DFT results

When orthorhombic CrB₄ [Immm, no. 71] (under biaxial strain of +1.6% in the (001) plane) is calculated with DFT (PBEsol) (remark: without LO-TO splitting), the maximum zone-center phonon frequency (no LO-TO splitting) is 950 cm⁻¹. We ran DFT (r2SCAN) on hexagonal Fe₃InSn₂ [P6/mmm, no. 191] (remark: not the ground state; doubtful; without LO-TO splitting) and found that its maximum zone-center phonon frequency (no LO-TO splitting) is 267 cm⁻¹. When tetragonal Pt₅Au [P4/mmm, no. 123] (biaxially strained by +2.4% in the (001) plane, cell otherwise fixed) is calculated with DFT (r2SCAN) (remark: without LO-TO splitting), the maximum zone-center phonon frequency (no LO-TO splitting) is 164 cm⁻¹. When tetragonal RhSn₂ [I4/mcm, no. 140] (under biaxial strain of +1% in the (001) plane) is calculated with DFT (r2SCAN) (remark: without LO-TO splitting), the maximum zone-center phonon frequency (no LO-TO splitting) is 228 cm⁻¹. We ran rev-vdW-DF2 on 3R-MoSe₂ (-2.4% uniaxial strain parallel to [0001]) (remark: without LO-TO splitting) and found that its maximum zone-center phonon frequency (no LO-TO splitting) is 341 cm⁻¹. In the lab, MoSe2 (bilayer, P63/mmc) shows a highest zone-centre phonon of 354 cm⁻¹ (few layers, 2 layers, 4 K, near-resonant Raman). We ran DFT (PBEsol) on trigonal HgSnS [P3m1, no. 156] (remark: without LO-TO splitting) and found that its maximum zone-center phonon frequency (no LO-TO splitting) is 181 cm⁻¹. We ran DFT (PBEsol) on cubic BAs [F-43m] (-0.8% uniaxial strain along [110]) (remark: without LO-TO splitting) and found that its maximum zone-center phonon frequency (no LO-TO splitting) is 698 cm⁻¹. Experimentally, unstrained BAs (zinc blende, F-43m) has a highest zone-centre phonon of 698 cm⁻¹ (single crystal, 294 K, Raman spectroscopy). We ran PET-MAD-S 1.6 (machine-learned potential) on Rb2Cd2H4ClF [I4/mmm] (remark: without LO-TO splitting) and found that its maximum zone-center phonon frequency (no LO-TO splitting) is 1066 cm⁻¹. When monoclinic MgNbVO₂F₈ [Cm, no. 8] is calculated with r2SCAN+D3(BJ) (remark: without LO-TO splitting), the maximum zone-center phonon frequency (no LO-TO splitting) is 1123 cm⁻¹. We ran DFT (r2SCAN) on InGa4P2Sb3 [R3m] (on the lattice of InGa4P2As3) (remark: without LO-TO splitting) and found that its maximum zone-center phonon frequency (no LO-TO splitting) is 416 cm⁻¹. When monoclinic SbS₂ [C2/m, no. 12] (biaxially strained by +1% in the (001) plane, cell otherwise fixed) is calculated with PET-MAD-S 1.6+D3(BJ) (machine-learned potential) (remark: without LO-TO splitting), the maximum zone-center phonon frequency (no LO-TO splitting) is 489 cm⁻¹. We ran DFT (r2SCAN) on orthorhombic BaV₂O₆ [Pbam, no. 55] (remark: without LO-TO splitting) and found that its maximum zone-center phonon frequency (no LO-TO splitting) is 987 cm⁻¹. We ran WC on orthorhombic LaAuOS [Cmme, no. 67] (remark: without LO-TO splitting) and found that its maximum zone-center phonon frequency (no LO-TO splitting) is 454 cm⁻¹. We ran DFT (PBEsol) on tetragonal SrTiO₃ (+2% uniaxial strain parallel to [100]) (remark: without LO-TO splitting) and found that its maximum zone-center phonon frequency (no LO-TO splitting) is 813 cm⁻¹. Measurements on unstrained SrTiO3 (cubic perovskite, Pm-3m) find a highest zone-centre phonon of 546 cm⁻¹ (earlier experimental reports). We ran MACE-MPA-0 (machine-learned potential) on monoclinic Ag₂CdGeSeTe₃ [Cm, no. 8] (+1% uniaxial strain parallel to [100]) (remark: without LO-TO splitting) and found that its maximum zone-center phonon frequency (no LO-TO splitting) is 199 cm⁻¹. We ran PET-OMat-S (machine-learned potential) on Ga2AlBN4 [P-42m] (remark: without LO-TO splitting) and found that its maximum zone-center phonon frequency (no LO-TO splitting) is 736 cm⁻¹.